EuTi2Ir2 (space group I4/mmm, No. 139), at the lattice parameters of CaTi2Ir2 | r2SCAN+SOC | magnetization M: 1.5 μB per atom
Cd3Be2S4Te (space group R3m, No. 160) | DFT-r2SCAN | minimum optical phonon frequency ω_min at the Γ point (imaginary modes negative): 29.96 1/cm
TaTiC (space group P31m, No. 157) | SevenNet-0 (machine-learned potential) | C44: 74.51 GPa | Voigt-Reuss-Hill Poisson ratio ν_VRH: 0.360 | vL (polycrystal): 5.649 km/s | transverse acoustic velocity vT in polycrystalline form: 2.640 km/s | Debye temperature derived from elastic moduli: 371.7 K
PdPt3Ag (space group C2/c) | r2SCAN+rVV10 | electronic DOS in a window of about ±0.2 eV centered on the Fermi energy: 1.359 states/eV per atom
CaBi2HfO6 (space group R3, No. 146), -2.4% (0001) biaxial strain | MN15 | theoretical direct gap Eg,dir: 6.025 eV | total energy per atom referenced to zero strain: 12.57 meV atom⁻¹ | mean in-plane stress σ∥ (positive = tensile): -5.814 GPa
Ta2WSiC4 (space group P3m1) | SCAN (remark: doubtful: it includes the strain energy of another functional's geometry) | formation energy per atom: 0.2 eV per atom
CaMgO2 (space group Pmmn), +2.4% biaxial strain in the (001) plane, other dimensions held | r2SCAN+D3(BJ)-ATM | minimum optical phonon frequency ω_min at the Γ point (imaginary modes negative): -75.58 1/cm | ⟨ε∞⟩: 3.380 | long-wavelength refractive index n∞ averaged over polarisation directions: 1.838
Y2ZnAlC (space group P4/mmm) | DFT-r2SCAN | electronic DOS in a window of about ±0.2 eV centered on the Fermi energy: 0.561 states/eV per atom
SrMg6Y (space group P4/mmm, No. 123), at the lattice parameters of CaMg6Y | DFT-HSE06 | electronic DOS in a window of about ±0.2 eV centered on the Fermi energy: 0.623 states/eV per atom
In2B2PSbAs2 (space group Pm, No. 6) | AM05 | theoretical bandgap energy: 0.0 eV
NiPd3Si8 (space group Pm-3m, No. 221) | DFT-r2SCAN | electronic DOS in a window of about ±0.4 eV centered on the Fermi energy: 0.291 states/eV per atom
tetragonal MgF2, Pnnm starting model | GW (G₀W₀@r2SCAN) | theoretical direct gap Eg,dir: 11.91 eV [experiment: band gap = 12.4 eV (reflectance)]
Fe3CoPt2 (space group P4/mmm, No. 123) | DFT-PBEsol | magnetization M: 1.8 μB per atom
Ga3AlP2Sb2 (space group P3m1, No. 156) | PET-MAD-S 1.6 (machine-learned potential) | formation energy per atom: -0.3 eV per atom
VP4 (space group C2/c, No. 15), -0.8% (100) biaxial strain | r2SCAN+rVV10 | electronic DOS in a window of about ±0.2 eV centered on the Fermi energy: 0.440 states/eV per atom
BaPdTe (space group I41md, No. 109) | DFT (LDA) | theoretical direct gap Eg,dir: 0.235 eV
LaPdSn2Si (space group I4mm, No. 107) | DFT-r2SCAN | minimum optical phonon frequency ω_min at the Γ point (imaginary modes negative): 73.44 1/cm
Ta2Se5 (space group Cmmm, No. 65) | SevenNet-0 (machine-learned potential) | average volume per atom: 29 Å3/atom
MgGa2Se4 (space group P-42m, No. 111) | DFT-HSE06 | minimum optical phonon frequency ω_min at the Γ point (imaginary modes negative): 82.03 1/cm
RbCdP (space group P63/mmc, No. 194) | PET-OMat-S (machine-learned potential) | C44: 11.59 GPa | Voigt-Reuss-Hill Poisson ratio ν_VRH: 0.224 | vL (polycrystal): 3.563 km/s | transverse acoustic velocity vT in polycrystalline form: 2.125 km/s | Debye temperature derived from elastic moduli: 222.5 K
In2GaAlAs4 (space group P-4m2, No. 115) | DFT-r2SCAN | Voigt–Reuss–Hill shear modulus: 36.38 GPa | isotropic Young's modulus in the Voigt–Reuss–Hill (VRH) scheme: 92.19 GPa | C11: 122.0 GPa | C12: 26.35 GPa | C13: 49.62 GPa
CuAuAg4 (space group C2/m, No. 12) | PET-MAD-S 1.6 (machine-learned potential) | formation energy per atom: 0.0 eV per atom
Se4O9 (space group R-3, No. 148), -3% (0001) biaxial strain | rVV10 | minimum optical phonon frequency ω_min at the Γ point (imaginary modes negative): 70.12 1/cm
Pb2HgZnS4 (space group P3m1, No. 156) | HISS | theoretical direct gap Eg,dir: 1.857 eV | harmonic mean of the directional hole effective masses: 0.393 mₑ